formula & symmetry & system & functional & remark & result & expt. \\
\hline
tetragonal intermetallic Pd3Au & #139 & under biaxial strain of -0.75% in the (100) plane & PET-OMat-S (machine-learned potential) & - & frequency of the lowest Γ-point optical mode (negative values denote imaginary frequencies) 117.4 cm-1 & - \\
monoclinic PdTeSe & #14 & +1.6% uniaxial strain parallel to [010] & r2SCAN+rVV10 & - & frequency of the lowest Γ-point optical mode (negative values denote imaginary frequencies) 46.94 cm-1 & - \\
Sc2Au3In2 & R-3m & - & DFT-PBEsol & - & frequency of the lowest Γ-point optical mode (negative values denote imaginary frequencies) 39.50 cm-1 & - \\
cubic CuPF6 (copper(I) hexafluorophosphate) & #225 & - & optB88-vdW & - & frequency of the lowest Γ-point optical mode (negative values denote imaginary frequencies) -53.11 cm-1 & - \\
tetragonal Rb3TlCl4 (rubidium thallium chloride) & #139 & - & PET-OMat-S (machine-learned potential) & - & frequency of the lowest Γ-point optical mode (negative values denote imaginary frequencies) 20.55 cm-1 & - \\
tetragonal intermetallic NbNi & #123 & - & DFT (LDA) & - & frequency of the lowest Γ-point optical mode (negative values denote imaginary frequencies) 187.6 cm-1 & - \\
trigonal HgAlSCl & #156 & - & PET-MAD-S 1.6+D3(BJ) (machine-learned potential) & - & frequency of the lowest Γ-point optical mode (negative values denote imaginary frequencies) 25.01 cm-1 & - \\
hexagonal Hf2AlB6 (hafnium aluminum boride) & #191 & - & DFT-HSE06 & - & frequency of the lowest Γ-point optical mode (negative values denote imaginary frequencies) 190.9 cm-1 & - \\
rhombohedral HfSeH2 & #166 & under biaxial strain of -2% in the (0001) plane & rVV10 & - & frequency of the lowest Γ-point optical mode (negative values denote imaginary frequencies) 45.31 cm-1 & - \\
tetragonal K2CdZrO4 (potassium cadmium zirconium oxide) & #82 & in the K2CdTiO4 lattice & DFT-PBEsol & - & frequency of the lowest Γ-point optical mode (negative values denote imaginary frequencies) 102.8 cm-1; average high-frequency dielectric constant 3.356; mean long-wavelength refractive index 1.832; optical birefringence (extraordinary minus ordinary) -0.031 & - \\
rhombohedral NiPtBr6 (nickel platinum bromide) & #148 & - & DFT-HSE06 & not the ground state & frequency of the lowest Γ-point optical mode (negative values denote imaginary frequencies) 64.07 cm-1 & - \\
rhombohedral lanthanum aluminate & - & (0001)-plane biaxial strain: -4.5%, cell clamped out of plane & DFT-PBEsol & - & frequency of the lowest Γ-point optical mode (negative values denote imaginary frequencies) -94.74 cm-1; average high-frequency dielectric constant 4.866; mean long-wavelength refractive index 2.206; optical birefringence (extraordinary minus ordinary) -0.002 & unstrained LaAlO3 (R-3c): refractive index 2 (at 1240 nm, spectroscopic ellipsometry); unstrained LaAlO3 (perovskite, R-3c): electronic permittivity 4.51 (single crystal, FTIR reflectivity with factorized TO-LO fit) \\